DFT results

HSE12s run on rhombohedral MnIr2Ga4 (#166) finished: net magnetic moment μ = 0.53 Bohr magnetons per atom
HSE06 run on orthorhombic NbTa5Mo6 (#71), at the lattice parameters of NbW5Mo6 finished: density of states within about 0.4 eV of the Fermi energy = 0.577 states/eV per atom
r²SCAN run on monoclinic Ca2NiN2 (#12) finished: volume = 15.0 Å^3/atom; vs experiment: Ca2NiN2 (I4/mmm): volume = 15.56 Å³/atom (297 K, diffraction)
PBEsol+SOC run on hexagonal MoCu3Co2 (#187), at the lattice parameters of MoRu3Co2 finished: net magnetic moment μ = 0.59 Bohr magnetons per atom
MACE-MPA-0 (machine-learned potential) run on tetragonal LiAgWO4 (#82) finished: bulk modulus = 34 GPa
GGA-PBEsol run on CuGa2PS2 (I-4m2) finished: volume = 18.9 Å^3/atom
MACE-MPA-0 (machine-learned potential) run on tetragonal GdZn2SiGe (#129) finished: formation energy from the elements = -0.37 eV per atom
DD-RSH-CAM run on B4P3As (I-42m), -3% uniaxial strain along [001] finished: calculated band gap Eg = 1.32 eV
mBJ run on Ruddlesden-Popper Ba2SnO4 (I4/mmm), at 3 GPa finished: mh* (harmonic average over directions) = 1.915 m_e, median optical transition energy = 9.932 eV
vdW-DF-C09 run on Rb2PdS2 (Cmc21) finished: formation energy from the elements = -1.17 eV per atom
r²SCAN run on Cs2NaNF6 (Fm-3m) finished: CBM effective mass = 1.64 m_e
MS-PBEl run on monoclinic Cu3AsS3Se (#8), -2.25% (010) biaxial strain finished: density of states within about 0.2 eV of the Fermi energy = 0.100 states/eV per atom
PET-OMAD-S (machine-learned potential) run on GaH3 (R-3c), at 10 GPa finished: volume = 7.0 Å^3/atom
r²SCAN run on TaWMo4CuIr (Pmm2), +3% biaxial strain in the (010) plane, other dimensions held (remark: doubtful) finished: elastic strain energy = 50.07 meV/atom
HSE06 run on orthorhombic V2SSe3 (#25) finished: net magnetic moment μ = 0.33 Bohr magnetons per atom
PBEsol+SOC run on Y2S2Te (P-3m1) finished: CBM effective mass = 0.60 m_e
r²SCAN run on tetragonal AuZn2Pb (#123) finished: density of states within about 0.2 eV of the Fermi energy = 0.347 states/eV per atom, avg. Fermi velocity vF = 10.82 10⁵ m/s
r²SCAN run on trigonal SrTeWO6 (#143), at the lattice parameters of BaTeWO6 finished: average Sr-site bond length (6 nearest neighbors) = 2.642 angstrom
HSE06 run on rhombohedral InGa6Sb7 (#146) finished: calculated band gap Eg = 0.63 eV
GGA-PBEsol run on orthorhombic ZrCrP (#62) finished: bulk modulus = 182 GPa
r²SCAN run on monoclinic Ca2Ni2GaSn3 (#8), P = 0.5 GPa finished: length of lattice vector a = 10.92 angstrom, lattice constant b = 4.189 angstrom, lattice parameter c = 7.156 angstrom, density = 6.327 g/cc, average nearest-neighbor distance ⟨dNN⟩ = 2.679 angstrom, average Ni-site bond length (9 nearest neighbors) = 2.796 angstrom
MACE-MPA-0 (machine-learned potential) run on Ni9AuSn2 (P4/mmm) (remark: without LO-TO splitting) finished: maximum zone-center phonon frequency (no LO-TO splitting) = 235 1/cm
BEEF-vdW run on Pb4Fe3O8Br (P4/mmm), at 3 GPa finished: volume = 14.9 Å^3/atom
LDA run on monoclinic Ga4SbAs3 (#8), +3% uniaxial deformation along [001] finished: volume = 24.3 Å^3/atom
r²SCAN run on Y2Zn17 (R-3m), +2.4% biaxial strain in the (0001) plane (remark: doubtful) finished: optical constant k at λ = 589 nm = 4.319
r²SCAN run on SrCuPb (P63/mmc), on the lattice of SrCuGe finished: calculated band gap Eg = 0.00 eV
GGA-PBEsol run on Bi2O3 (P-421c), -0.5% biaxial strain in the (001) plane finished: CBM effective mass = 0.28 m_e
GGA-PBEsol run on rhombohedral CaPtGe2 (#166) finished: density of states within about 0.2 eV of the Fermi energy = 0.316 states/eV per atom, avg. Fermi velocity vF = 7.248 10⁵ m/s
r²SCAN run on orthorhombic Ta3W2Mo3 (#44), +0.5% (010) biaxial strain finished: maximum first-shell bond length around tungsten = 3.218 angstrom, strain perpendicular to the (010) plane = -0.514 %
MS-PBEl run on tetragonal Sr2LiAuO4 (#123) finished: mh* (harmonic average over directions) = 1.409 m_e
r²SCAN+D3(BJ) run on rhombohedral Ag2SnCl6 (#148), -3% (0001) biaxial strain finished: calculated band gap Eg = 2.25 eV
MS2 run on orthorhombic Au2ZnGeS2Se2 (#42) finished: density of states within about 0.2 eV of the Fermi energy = 0.046 states/eV per atom